Simulation summary

| Formula | Space group | System | Theory | Remark | Result | measured |
|---|---|---|---|---|---|---|
| B2 CsI | - | - | DFT-r2SCAN | - | V/N 49 Å³ per atom | volume = 47.62 Å³/atom (diffraction) |
| ordered Ge0.5Sn0.5O2 | #186 | - | DFT-PBEsol | - | ΔHf -1.4 eV per atom | - |
| Y2C2N4O | #15 | ε_biax = +0.5% in the (001) plane | DFT-PBE | - | strain-induced change in total energy 0.306 meV atom⁻¹; mean in-plane normal stress in the tension-positive convention 0.994 GPa | - |
| Ge3N4 | #220 | - | PET-OMAD-S (machine-learned potential) | - | ΔHf -0.2 eV per atom | Ge3N4 (phase not stated): formation enthalpy = -15.1 kcal/mol (298 K) |
| L12 AuCu3 | #221 | - | revPBE | - | V/N 14 Å³ per atom | volume = 13.08 Å³/atom (diffraction) |
| SnMgSTe | #160 | ε_biax = -1% in the (0001) plane | r2SCAN+rVV10 | - | V/N 25 Å³ per atom | - |
| VSn2S3Se3 | P3m1 | - | DFT (LDA) | doubtful: it includes the strain energy of another functional's geometry | ΔHf -0.5 eV per atom | - |
| Ag2TaAsO6 | #148 | - | DFT-PBEsol | doubtful: it includes the strain energy of another functional's geometry | ΔHf -1.4 eV per atom | - |